Calculated properties

DFT (LDA) predicts that Sn3GeSi8 (Cm) has a volume of 24.3 Å³ per atom. MGGAC predicts that Cs3SO4H (P-43m) has a calculated smallest direct gap of 4.053 eV. revTPSS gives CoRuAl (I4mm) a volume of 12.4 Å³ per atom. DFT-r2SCAN gives double perovskite Ca2LaTaO6 a density of 5.882 g/cm³, a mean distance to the nearest neighbour of 2.100 Å, a lattice constant a of 5.660 Å, a lattice constant b of 5.998 Å, a lattice constant c of 9.967 Å and a β of the conventional cell of 124.1 °. GLLB-SC gives BaLiBi (P63/mmc) (sheared by +1.8% between the [0001] and [1-100] axes) a calculated band gap of 1.49 eV. DFT-HSE06 predicts that TiPt2CoGe2 (P-6m2) (at 3 GPa) (remark: doubtful) has a volume of 14.6 Å³ per atom. SevenNet-l3i5 (machine-learned potential) predicts that Ca2Ni3 (P-3m1) (remark: without LO-TO splitting) has a highest zone-center phonon of 262 cm⁻¹. DFT-HSE06 predicts that V2MoS4Se2 (P3m1) (remark: doubtful: it includes the strain energy of another functional's geometry) has a formation energy of -0.91 eV per atom. DFT (LDA) predicts that Tl3NbO4 (I-42m) has an electron effective mass of 0.84 electron masses. DFT-r2SCAN predicts that Ca3Ga3Sn2VO14 (P321) (on the lattice of Ca3Al3Sn2VO14) has an onset of strong absorption (10 per μm) of 2.749 eV, a reflectance at 589 nm of 16.77 %, a refractive index at 589 nm of 2.385, a refractive index at 193 nm of 1.884 and an extinction coefficient at 193 nm of 0.730. r²SCAN+rVV10 gives V2Pd3Au3 (Fmmm) a formation energy of -0.18 eV per atom. SevenNet-0 (machine-learned potential) gives FeCu8 (I4/mmm) (remark: without LO-TO splitting) a highest zone-center phonon of 215 cm⁻¹. DFT (LDA) gives NiVO4 (C2/m) a density of states within about 0.4 eV of the Fermi level of 0.391 states/eV per atom, a spin polarisation near the Fermi level of 21.64 % and a largest spin moment on one atom of 0.408 μB. PET-MAD-S 1.6 (machine-learned potential) gives Mg3YTe4 (Cmmm) a volume of 27.7 Å³ per atom. MS1 predicts that Sc6O (P-31m) (under biaxial strain of -3.6% in the (0001) plane, other dimensions fixed) has a density of states within about 0.2 eV of the Fermi level of 1.407 states/eV per atom, an energy relative to the unstrained cell of 35.01 meV/atom and a mean in-plane stress, positive in tension of -7.206 GPa. PBEsol+DMFT predicts that SrCu2O3 (Cmmm) has a largest lasting moment of a d shell in the paramagnet of 0.794 μB and a largest instantaneous moment of a d shell of 0.920 μB. DFT (LDA) predicts that Ca2Pt2Al (Immm) (-1.5% uniaxial strain parallel to [001]) has a density of states within about 0.2 eV of the Fermi level of 0.413 states/eV per atom. Measurements on BiNbO4 (P-1) find an optical gap of 3.36 eV (at an unstated temperature, by diffuse reflectance, on a polycrystal). WC gives BiNbO4 (Cmc21) a calculated smallest direct gap of 2.779 eV. HSE06+D3(BJ) predicts that CuO2F (C2221) (biaxial ε_∥ = -3%, (001) plane) (remark: doubtful) has a calculated band gap of 0.25 eV. PET-MAD-S 1.6 (machine-learned potential) predicts that Na2AgPS4 (I-4) has a lowest optical phonon at the zone centre (negative if imaginary) of 41.11 cm⁻¹. DFT-r2SCAN predicts that GdAu2Mg (Fm-3m) (in the unit cell of GdAu2Li) has a magnetic moment of 1.83 μB per atom. DFT-PBEsol gives SrFe2O6 (P63/mcm) (in the unit cell of SrRu2O6) a bulk modulus of 65 GPa. HSE03 predicts that Hf5Al2N3 (R-3m) (+1% uniaxial strain parallel to [11-20]) has a density of states within about 0.2 eV of the Fermi level of 0.284 states/eV per atom. MACE-MPA-0 (machine-learned potential) gives NiAg2In3 (P3m1) a formation energy of 0.12 eV per atom.